Calculated properties

## KV2O4(IO3)3 (space group Ima2)
MS2 results
E_f: -1.2 eV/atom

## Re4Si7 (space group Cm)
r2SCAN meta-GGA results
crystal cohesive energy: 6.07 eV/atom

## bismuth copper oxyselenide (BiCuOSe) (space group P4/nmm)
optB86b-vdW results
longitudinal wave velocity vl: 3.81 km/s
shear-wave speed: 1.95 km/s
T_Debye: 249 K
observed: longitudinal speed of sound 3.29 km/s (polycrystal, 295 K, ultrasonic pulse-echo), transverse speed of sound 1.9 km/s (298 K), Debye temperature 243 K (polycrystal, from elastic constants, from ultrasonic speeds of sound)

## Zr2Ag (space group I4/mmm)
vdW-DF2 results
E_f: -0.1 eV/atom

## Mg7Si4O16H2 (space group C2)
PBE0 results
modulus of elasticity in shear (isotropic): 93.1 GPa
isotropic Young's modulus: 230 GPa
polycrystalline Poisson's ratio ν: 0.233

## orthorhombic strontium plumbate (space group Pnma), at the r2SCAN geometry
PBE0 results
calculated electronic band gap: 2.0 eV
observed: band gap 1.76 eV (optical)

## kosmochlor (CrNaSi2O6)
DFT-LDA results
spin magnetic moment of Cr: 2.27 μB
observed: ordered moment 2.3 μB (for Cr)

## C14 Os2La
revTPSS results
volume per atom: 19 A^3/atom
observed: Os2La (Fd-3m): volume 19.29 Å³/atom (diffraction)

## fluorite thorium dioxide
vdW-DF-cx results
stiffness matrix element C33: 365 GPa
stiffness matrix element C44: 77.9 GPa
stiffness matrix element C66: 77.9 GPa
observed: C44 79 GPa (single crystal, ultrasonic pulse echo)

## cesium arsenide (Cs3As) (space group P63cm)
DFT (PBEsol) results
cell length a: 10.636 angstrom
length of lattice vector c: 11.063 angstrom
observed: a = 10.783, c = 11.147 Å (293 K, diffraction)

## Rh2Si (space group Pnma)
RPBE results
net magnetic moment μ: 0.0 μ_B/atom

## wurtzite BeO (space group P63mc)
r2SCAN+D3 results
remark: the highest polar mode's
zone-center transverse-optic mode frequency ωTO: 749 cm^-1
observed: zone-centre TO phonon 678 cm⁻¹ (wurtzite, A1, Raman spectroscopy)

## layered VLiO2
BEEF-vdW results
longitudinal wave velocity vl: 7.39 km/s
shear-wave speed: 4.33 km/s
T_Debye: 681 K

## scheelite-type europium(II) tungstate
HSE06, corrected for spin-orbit coupling results
calculated electronic band gap: 2.0 eV

## WNa3O4Cl (space group P4/nmm)
DFT (PBEsol) results
E_f: -2.1 eV/atom

## tetratitanium heptoxide (Ti4O7) (space group P-1)
BLYP results
calculated electronic band gap: 0.0 eV
observed: Ti4O7 (phase not stated): optical gap 0.25 eV (low-temperature phase, absorption onset near 5 um, optical absorption onset)

## α-potassium ytterbium tungstate
r2SCAN0 results
spin magnetic moment of Yb: 1.00 μB

## IrSb3 (space group Im-3)
revPBE results
cell length a: 9.435 angstrom
observed: a = 9.253 Å (skutterudite, 298 K)

## Ta2Ba3Se9 (space group P21/c)
vdW-DF2 results
E_f: -1.4 eV/atom

## Pb2MnO4 (space group P-421c)
r2SCANh results
volume per atom: 15 A^3/atom
observed: volume 14.98 Å³/atom (diffraction)

## cubic silicon diarsenide
DFT-LDA results
cell length a: 5.986 angstrom
observed: a = 6.023 Å (diffraction)

## IrSi3 (space group P63mc)
r2SCAN+rVV10 results
cell length a: 4.723 angstrom
length of lattice vector c: 6.352 angstrom
observed: a = 4.35, c = 6.63 Å (hexagonal)

## tetragonal AuCsI3 perovskite (space group I4/mmm)
r2SCAN meta-GGA results
calculated electronic band gap: 0.7 eV
observed: optical gap 1.31 eV (distorted perovskite, optical reflectivity)

## HoNiSb (space group F-43m)
vdW-DF-cx results
E_f: -0.9 eV/atom

## cesium manganese bromide (CsMnBr3) (space group P63/mmc)
SCAN results
calculated smallest direct gap: 3.23 eV

## lithium fluoride (LiF)
vdW-DF2 results
bulk elastic modulus: 69 GPa
observed: bulk modulus 64.3 GPa (B1 (rock salt), ultrasonic measurement)

## monoclinic europium phosphate
DFT (PBEsol) results
E_f: -2.8 eV/atom
observed: formation enthalpy -1870 kJ/mol (powder, 298 K, oxide melt solution calorimetry)

## skutterudite Ru4PrP12
RPBE results
E_f: -0.6 eV/atom

## thortveitite-type Mn2P2O7 (space group C2/m)
PBE0 results
remark: of the electrons alone, at long wavelengths
refr. index: 1.70
optical birefringence: 0.0238
observed: refractive index 1.695 (at 589 nm)

## orthorhombic gadolinium aluminate
DFT (PBEsol) results
modulus of elasticity in shear (isotropic): 115 GPa
isotropic Young's modulus: 288 GPa
polycrystalline Poisson's ratio ν: 0.256
stiffness matrix element C11: 289 GPa
stiffness matrix element C12: 124 GPa
stiffness matrix element C13: 126 GPa
observed: shear modulus 120 GPa (perovskite, isotropic aggregate)

## fluorite terbium dioxide (space group Fm-3m), 4f in valence
B3LYP results
volume per atom: 12 A^3/atom
observed: volume 11.85 Å³/atom (diffraction)

## Pd3Gd (space group Pm-3m)
AM05 results
cell length a: 4.070 angstrom
observed: a = 4.085 Å (304 K, X-ray diffraction)